DFT results

We ran r²SCAN+rVV10 on C12H10N2PtS2 (C2/c) and found that its volume is 10.8 Å³/atom. We ran r2SCAN meta-GGA on BiNb2O6 (C2/m) and found that its volume is 14.2 Å³/atom. We ran r2SCAN meta-GGA on Sn4La5 (Pnma) and found that its volume is 33.7 Å³/atom. In experiments on it, the volume is 32.83 Å³/atom (diffraction). When Al2Ir2MnHf2Mg (P-4m2) is calculated with r2SCAN meta-GGA, the volume is 16.1 Å³/atom. We ran r2SCAN meta-GGA on Eu2Be2SiO7 (P-421m) and found that its volume is 11.0 Å³/atom. We ran r²SCAN+rVV10 on ZrK2I4Cl2 (C2/m) and found that its volume is 36.0 Å³/atom. We ran r2SCAN meta-GGA on GaIn2F6 (C2/m) and found that its volume is 14.4 Å³/atom. We ran r²SCAN+U on Co3La4O9 (Pnma) and found that its volume is 13.8 Å³/atom. When AlGa3Zn3 (P6_3/m) is calculated with r2SCAN meta-GGA, the volume is 16.1 Å³/atom. When MgAg2Rb2Br6 (C2/m) is calculated with r²SCAN+rVV10, the volume is 31.1 Å³/atom. When Sc2S3-type lutetium(III) selenide is calculated with r²SCAN+rVV10, the volume is 26.5 Å³/atom. When Al11RhBa (C2/m) is calculated with r2SCAN meta-GGA, the volume is 17.9 Å³/atom.